DFT results

1. I2O3 in Cmcm: HSE06 theoretical smallest direct band-gap energy E_g,dir 1.90 eV
2. WICl2 in Fdd2: r²SCAN+U theoretical smallest direct band-gap energy E_g,dir 3.51 eV
3. LuAlO3 in I4_1/a: HSE06 theoretical smallest direct band-gap energy E_g,dir 6.47 eV, mass density 7.37 g cm⁻³, formation energy ΔE_cp relative to the most competing phases 21 meV/atom [experiment: LuAlO3 (perovskite, Pnma): density = 8.34 g/cm³ (single crystal)]
4. AlZrO2N in P3m1: HSE06 theoretical smallest direct band-gap energy E_g,dir 3.81 eV
5. ordered LiBa0.5Ca0.5N in Pmn2_1: r²SCAN theoretical smallest direct band-gap energy E_g,dir 1.59 eV
6. CsZnBrCl3 in P1: HSE06 theoretical smallest direct band-gap energy E_g,dir 3.52 eV
7. NaAuSe in I4/m: HSE06 theoretical smallest direct band-gap energy E_g,dir 3.27 eV
8. MnO2 in P42/m: r²SCAN+U theoretical smallest direct band-gap energy E_g,dir 2.15 eV [experiment: MnO2 (P42/mnm): band gap = 0.26 eV (powder)]
9. CdGeO3 in R-3c: HSE06 theoretical smallest direct band-gap energy E_g,dir 2.93 eV
10. LiCuBeS2 in Fdd2: r²SCANh theoretical smallest direct band-gap energy E_g,dir 2.93 eV, mass density 3.12 g cm⁻³, formation energy ΔE_cp relative to the most competing phases 123 meV/atom
11. CdV2O6 in Cmce: HSE06 theoretical smallest direct band-gap energy E_g,dir 4.26 eV
12. La4Ti3O9S3 in P4/nmm: r²SCANh theoretical smallest direct band-gap energy E_g,dir 1.95 eV, mass density 5.19 g cm⁻³, formation energy ΔE_cp relative to the most competing phases 26 meV/atom
13. AgP2O6 in Pmc2_1: r²SCAN theoretical smallest direct band-gap energy E_g,dir 0.97 eV
14. LiTlBe2S4 in I-4: HSE06 theoretical smallest direct band-gap energy E_g,dir 2.47 eV
15. BiPdO2Br in Cmcm: r²SCANh theoretical smallest direct band-gap energy E_g,dir 2.27 eV, mass density 7.62 g cm⁻³, formation energy ΔE_cp relative to the most competing phases 131 meV/atom
16. Li2TeBr6 in P-31m: HSE06 theoretical smallest direct band-gap energy E_g,dir 2.89 eV
17. SrYbCuS3 in Cmcm: HSE06 theoretical smallest direct band-gap energy E_g,dir 1.55 eV
18. Rb2AuI7 in I4/mmm: HSE06 theoretical smallest direct band-gap energy E_g,dir 1.22 eV
19. HgAl2Te4 in I-42m: HSEsol theoretical smallest direct band-gap energy E_g,dir 2.05 eV, theoretical E_gap with SO coupling 1.60 eV, mass density 5.81 g cm⁻³, formation energy ΔE_cp relative to the most competing phases 12 meV/atom [experiment: HgAl2Te4 (phase not stated): density = 5.81 g/cm³ (defect chalcopyrite structure uncertain)]
20. Mg6PtO8 in Pmmm: HSE06 theoretical smallest direct band-gap energy E_g,dir 4.31 eV
21. CaTi4O9 in P4: r²SCAN theoretical smallest direct band-gap energy E_g,dir 1.32 eV
22. Na2Li3(N3)5 in C2/m: HSE06 theoretical smallest direct band-gap energy E_g,dir 5.20 eV
23. LiNdO2 in P4/mmm: HSE06 (remark: 4f levels left out) theoretical smallest direct band-gap energy E_g,dir 2.27 eV
24. Li5ON in P6_3/mmc: HSE06 theoretical smallest direct band-gap energy E_g,dir 3.75 eV